Computed values

crystal & space group & theory & remark & ω_max(Γ) [cm^-1] & lab value \\
\hline
Ba2CoO3 & Immm & r2SCAN+rVV10 & without LO-TO splitting & 510 & - \\
LuYO4 & Cm & DFT-HSE06 & without LO-TO splitting & 995 & - \\
Cu2SrO2 & I41/amd & DFT-HSE06 & without LO-TO splitting & 604 & - \\
chalcopyrite GaLiTe2 & - & r2SCANh & without LO-TO splitting & 311 & highest zone-centre phonon 340 cm⁻¹ (Raman and infrared spectra) \\
BaMgO2 & P3121 & r2SCAN0 & without LO-TO splitting & 656 & - \\
Sr4Nb2O9 & P63/m & DFT-HSE06 & without LO-TO splitting & 820 & - \\
CaGeO3 wollastonite & P-1 & DFT-r2SCAN & without LO-TO splitting & 930 & - \\
ReKO4 & I41/a & DFT-HSE06 & without LO-TO splitting & 1029 & - \\